Computed values

TiHfSn$_{2}$O$_{6}$ in Amm2, -1.2% [001] uniaxial strain by PET-MAD-S 1.6 (machine-learned potential) -> volume 13.5 Å3/atom
Ge11Sn in P3m1 by vdW-DF-cx (remark: doubtful: it includes the strain energy of another functional's geometry) -> E$_{form}$ 0.04 eV atom⁻¹
Mo in Fm-3m by spline MEAM (force field) -> E − E$_{bcc}$ 391.5 meV atom⁻¹
InGaAl2N4 in P-42m, -0.5% biaxial strain in the (001) plane by PBEsol -> E$_{strained}$ − E$_{unstrained}$ 0.458 meV atom⁻¹, mean in-plane stress (negative in compression) -1.171 GPa
ferric antimonate (FeSbO$_{4}$) in F222, (100) biaxial strain, ε$_{∥}$ = +2.4%, ε$_{⊥}$ = 0 by LDA+U -> max. atomic spin moment m$_{s}$ 4.033 μB
IrSrBa$_{2}$O$_{6}$ in Fm-3m, -2% [001] uniaxial strain by PBEsol (remark: not the ground state; doubtful) -> total magnetic moment per atom 0.00 μB per atom
ordered PbSe$_{0.8}$Te$_{0.2}$ in I-4m2 by PBEsol -> E$_{form}$ -0.24 eV atom⁻¹
Al$_{2}$GaBSb$_{4}$ in Pm by MACE-MPA-0+D3(BJ) (machine-learned potential) (remark: without LO-TO splitting) -> maximum zone-center phonon frequency (no LO-TO splitting) 442 cm^-1
La$_{2}$NP in R-3m, (0001)-plane biaxial strain: +0.5% by PBE (remark: doubtful) -> density of states N(E) averaged over approximately E$_{F}$ ± 0.2 eV 0.096 states/eV per atom
Al$_{6}$P$_{4}$SbAs in Cm by PBEsol (remark: doubtful) -> ε(0) 11.4
Mg$_{4}$MnS$_{5}$ in P3m1 by PBEsol -> max. atomic spin moment m$_{s}$ 4.220 μB
ScIn$_{2}$Cu$_{3}$O$_{6}$ in P-3m1 by MACE-MPA-0 (machine-learned potential) -> bulk modulus B 117 GPa
InBiSnTe$_{4}$, 2D form by LDA (remark: doubtful: the gap is so narrow that the bands may be inverted) -> electron band mass 0.24 mₑ
defect chalcopyrite cadmium indium selenide in I-4 by PBE -> volume 30.1 Å3/atom
rock-salt cadmium monoxide by PBEsol (remark: without LO-TO splitting) -> maximum zone-center phonon frequency (no LO-TO splitting) 256 cm^-1 [observed: highest zone-centre phonon = 262 cm⁻¹ (rocksalt, infrared measurements)]
YScB2O6 in R-3, +1% biaxial strain in the (0001) plane by LDA -> volume 10.6 Å3/atom
α-cristobalite silicon(IV) oxide in P4$_{1}$2$_{1}$2 by PBE -> volume 15.2 Å3/atom [observed: volume = 14.40 Å³/atom (338 K, diffraction)]
TiSeS in P-3m1, +1.6% uniaxial strain along [11-20] by GFN1-xTB (tight binding) (remark: doubtful: it relaxed to a cell whose proportions differ from the given one's by over 8%) -> volume 18.4 Å3/atom
zinc selenogallate (ZnGa$_{2}$Se$_{4}$), 2D form by PBEsol -> mean in-plane stiffness (2D Young's modulus) 98.75 N/m
MoWSeTe$_{3}$ in P3m1, (0001)-plane biaxial strain: +2.4% by PBE0@PBE -> calculated E$_{gap}$ 1.39 eV
Zn$_{2}$CdMg$_{3}$O$_{6}$ in Cm, +3% uniaxial deformation along [010], cell otherwise fixed by PBEsol (remark: doubtful: the differences between the cells may be largely numerical noise or rounding) -> electron band mass 0.24 mₑ
AlCl3 in C2/m by GW (G₀W₀@PBE) -> calculated E$_{gap}$ 7.89 eV
LuTa3O9 in P21/m by HSE06@PBE -> calculated E$_{gap}$ 5.32 eV
HfSi$_{3}$O$_{8}$ in C2/m by LDA -> volumetric mass density 6.192 g/cm^3, average nearest-neighbour interatomic distance 1.797 Å, cell parameter a 8.502 Å, cell parameter along the b axis 5.708 Å, lattice parameter c 4.322 Å, conventional unit cell angle β 92.27 deg
GeSb$_{2}$Se$_{2}$Te$_{2}$, 2D form, uniaxial strain of -1% in the sheet plane, transverse to the shortest primitive vector by rVV10 -> electron band mass 0.11 mₑ
elemental silicon (Si) in C2/m by GFN1-xTB (tight binding) -> frequency of the lowest Γ-point optical mode (negative values denote imaginary frequencies) 88.55 cm^-1
YF3 in Pm-3m by GW (G₀W₀@PBE) -> calculated lowest direct bandgap 11.15 eV
AlB$_{3}$N$_{2}$P$_{2}$ in Cm by GFN1-xTB (tight binding) (remark: without LO-TO splitting) -> maximum zone-center phonon frequency (no LO-TO splitting) 879 cm^-1
zinc-blende ZnS in F-43m, -3.6% biaxial strain in the (001) plane by PET-OMat-S (machine-learned potential) -> E$_{strained}$ − E$_{unstrained}$ 15.76 meV atom⁻¹, mean in-plane stress (negative in compression) -3.556 GPa
BiSr$_{3}$NaO$_{6}$ in R-3c, +2.4% [1-100] uniaxial strain by PBE0@PBE -> calculated lowest direct bandgap 4.146 eV
MnPtAgF$_{6}$ in Cc by PBE+U -> total magnetic moment per atom 0.00 μB per atom
NaMoO3 in Pm-3m by r2SCAN -> volume 11.6 Å3/atom